Calculated properties

[DFT (PBEsol)] LaSb2 (Cmce), (110) surface plane, film thickness 4.4 Å: vacuum work function = 4.22 eV
[vdW-DF-C09] InNi2Sn (Fm-3m), (110) surface plane, film thickness 4.5 Å: vacuum work function = 4.44 eV
[r2SCAN meta-GGA] B4V3 (Immm), (100) surface plane, film thickness 5.9 Å: vacuum work function = 4.62 eV
[DFT (PBE)] B2 AgSc, (110) surface plane, film thickness 7.3 Å: vacuum work function = 3.52 eV
[DFT (PBE)] MoTa (Cmmm), (100) surface plane, film thickness 4.9 Å: vacuum work function = 3.75 eV
[DFT (PBE)] Ga2Ta3, (100) thin film, with a thickness of about 10 Å: vacuum work function = 4.07 eV
[r2SCAN meta-GGA] NiCuAl (P3m1), (11-20) surface, 4.0 Å film: vacuum work function = 4.45 eV
[DFT (PBEsol)] Co2Pd (I4/mmm), (110) surface, 3.7 Å film: vacuum work function = 4.89 eV
[WC] rutile O2W, (100) surface plane, film thickness 12.5 Å: vacuum work function = 5.93 eV; vs experiment: O2W (P21/c): work function 4.95 eV
[DFT (PBEsol)] fcc In, (001) surface plane, film thickness 7.0 Å: vacuum work function = 4.23 eV; vs experiment: In (I4/mmm): work function 4.12 eV
[DFT (PBEsol)] ZrN (P63/mmc), (10-10) surface, 11.0 Å film: vacuum work function = 3.43 eV; vs experiment: ZrN (Fm-3m): work function 3.9 eV
[DFT (PBEsol)] PtNiGe (I-4m2), (100) surface, 5.8 Å film: vacuum work function = 4.75 eV
[DFT (PBE)] NbP (I41md), (110) surface plane, film thickness 4.7 Å: vacuum work function = 4.78 eV
[DFT (PBE)] AlB2P2Sb (P3m1), (11-20) surface plane, film thickness 5.4 Å: vacuum work function = 4.81 eV
[DFT-LDA] Pt2GeSi (P21/m), (010) surface, 7.3 Å film: vacuum work function = 4.98 eV
[DFT (PBE)] Nb2C (P-3m1), (11-20) surface, 6.3 Å film: vacuum work function = 3.35 eV
[DFT (PBEsol)] FeB-type HfSi, (100) surface plane, film thickness 3.4 Å: vacuum work function = 3.28 eV
[DFT (PBE)] Ni2RuSi6 (Immm), (001) surface plane, film thickness 11.7 Å: vacuum work function = 4.92 eV
[DFT (PBEsol)] LiLaSb2 (P4/nmm), (100) surface, 8.7 Å film: vacuum work function = 3.99 eV
[DFT (PBEsol)] Al2LiRh (Fm-3m), (110) surface plane, film thickness 10.6 Å: vacuum work function = 4.35 eV
[DFT-LDA] NbMoAs2 (P21/m), (010) surface, 6.9 Å film: vacuum work function = 4.60 eV
[DFT-LDA] Pb2SeTe (R-3m), (11-20) surface, 6.8 Å film: vacuum work function = 4.48 eV
[DFT (PBEsol)] Au (Fm-3m), (311) surface, 6.2 Å film: vacuum work function = 5.22 eV; vs experiment: Au (Fm-3m): work function 5.1 eV (approximate value)
[DFT (PBEsol)] ordered Hf0.5Zr0.5Au2 (C2/m), (100) surface plane, film thickness 13.1 Å: vacuum work function = 5.24 eV
[HSE06 hybrid DFT] MoPb2 (P6422), (0001) surface plane, film thickness 5.0 Å: vacuum work function = 3.63 eV
[DFT (PBE)] CuNi2Sn (Ama2), (100) surface plane, film thickness 8.5 Å: vacuum work function = 4.47 eV
[DFT (PBE)] NbW (Cmme), (001) surface plane, film thickness 9.2 Å: vacuum work function = 4.48 eV
[HSEsol] MoReS4, sheet (remark: doubtful: this k-mesh is coarse for a metal): vacuum work function = 4.83 eV
[DFT (PBEsol)] In6Sn (C2/m), (110) surface plane, film thickness 9.7 Å: vacuum work function = 3.94 eV
[rev-vdW-DF2] Sn2SSe2Te (Pm), sheet, 1 layer (remark: doubtful): vacuum work function = 5.55 eV
[PBE+D3(BJ)] HfS2Te2Zr (Pm), ultrathin sheet, 2-layer-thick film (remark: doubtful): vacuum work function = 4.68 eV
[DFT (PBEsol)] L12 NbRu3, (111) surface plane, film thickness 11.2 Å: vacuum work function = 4.77 eV